We ran TASK on MnInAsSe [R3m] (remark: not the ground state) and found that its calculated band gap is 1.10 eV. We ran r2SCAN meta-GGA on Ni7Ge [Pmm2] (remark: doubtful) and found that its average volume per atom is 10.8 Å3/atom. When Ru2CoNiAl4 [I-4m2] is calculated with DFT (PBEsol), the DOS near EF (about ±0.4 eV) is 0.474 states/eV per atom and the relative energy taking the P4/mmm atomic ordering with 100% unlike-species pairs as zero is 14.89 meV/atom. When WCo6Al5 [Cmmm] (spin-polarized, FM) is calculated with DFT (PBEsol), the ΔEf is -0.49 eV/atom. We ran GW (G₀W₀@PBEsol) on ordered Zr0.75Ti0.25O2 [P-43m] (pressurized to 5 GPa) and found that its calculated band gap is 5.46 eV. When Ba2CoB2O6 [R-3m] is calculated with DFT-LDA (remark: doubtful: the average over energy may be far from the value at the Fermi level itself, and can even change the other way), the DOS near EF (about ±0.4 eV) is 0.350 states/eV per atom. We ran rVV10 on alpha-CF4 [C2/c] (+1.5% biaxial strain in the (001) plane, other dimensions held) and found that its total energy per atom referenced to zero strain is 0.336 meV/atom and its average in-plane stress (tensile positive) is 0.275 GPa. Experiment gives CaV2O4 (Pnma) a volume of 10.54 Å³/atom (diffraction). When CaV2O4 [Pnma] is calculated with DFT (PBEsol), the average volume per atom is 10.2 Å3/atom. We ran HSE06 hybrid DFT on epsilon-Co3N and found that its DOS near EF (about ±0.2 eV) is 0.094 states/eV per atom, its spin polarization near the Fermi level is 35.78 % and its maximum site-projected spin moment is 1.476 μB. When TaCo [Immm] is calculated with PET-OMat-S (machine-learned potential), the average volume per atom is 14.5 Å3/atom. We ran r²SCAN+D3(BJ) on Sr2CaBr6 [C2/m] and found that its average volume per atom is 33.9 Å3/atom. We ran r2SCAN meta-GGA on Sr2ZrBiO6 [P21/c] and found that its length of lattice vector a is 5.879 angstrom, its cell length b is 6.000 angstrom, its length of lattice vector c is 10.22 angstrom, its density is 6.428 g cm⁻³, its nearest-neighbor distance averaged over all atoms is 2.196 angstrom and its interaxial angle β in the conventional cell is 125.0 degrees. We ran DFT-LDA on Mg2Co2Pb [P4/mbm] and found that its net magnetization is 0.20 μB per atom. When LaCeCu2Si2 [P-3m1] is calculated with DFT (PBEsol), the DOS near EF (about ±0.2 eV) is 1.362 states/eV per atom, the spin polarization near the Fermi level is 37.05 % and the maximum site-projected spin moment is 0.395 μB. We ran HSE06 hybrid DFT on Ag2AuAl [P4/mmm] and found that its average volume per atom is 17.0 Å3/atom. We ran PET-OMat-S (machine-learned potential) on Ni3HgAl2 [P4/mmm] and found that its elastic constant C44 is 70.06 GPa, its Poisson's ratio from the Hill-averaged bulk and shear moduli is 0.332, its polycrystalline longitudinal sound velocity is 4.812 km s⁻¹, its transverse elastic wave velocity in the polycrystal is 2.413 km s⁻¹ and its Debye temperature ΘD from the average sound velocity is 340.5 K. We ran r2SCAN meta-GGA on LaPdSi2 [Cmcm] ((001) biaxial strain, ε∥ = +2.25%, ε⊥ = 0) and found that its nearest-neighbor distance averaged over all atoms is 2.668 angstrom, its minimum first-shell distance around Si is 2.456 angstrom and its maximum distance from Si to its first-shell neighbors is 2.521 angstrom. When Mo2CoPtAl8 [R3] (-3% biaxial strain in the (10-10) plane) is calculated with MVS, the DOS near EF (about ±0.4 eV) is 0.337 states/eV per atom. When ZrNb2MoC4 [R-3m] is calculated with r2SCAN meta-GGA, the ΔEf is -0.60 eV/atom. We ran PET-MAD-S 1.6 (machine-learned potential) on ordered RbMg0.5Zn0.5F3 [Fm-3m] (remark: without LO-TO splitting) and found that its top zone-centre optical mode is 478 cm⁻¹. When LaScOSe2 [P4/nmm] is calculated with r2SCAN meta-GGA, the median of the energy distribution of optical transitions is 4.975 eV. When NbAlCo [P6_3/mmc] is calculated with SevenNet-l3i5 (machine-learned potential), the ΔEf is -0.37 eV/atom. We ran DFT-LDA on ordered Zr0.5Ti1.5CoNiGe2 [Pm] and found that its DOS near EF (about ±0.4 eV) is 0.757 states/eV per atom. We ran SevenNet-0 (machine-learned potential) on MgZn2SeTe2 [Immm] and found that its lowest zone-center optical phonon frequency (negative if imaginary) is -90.71 cm⁻¹.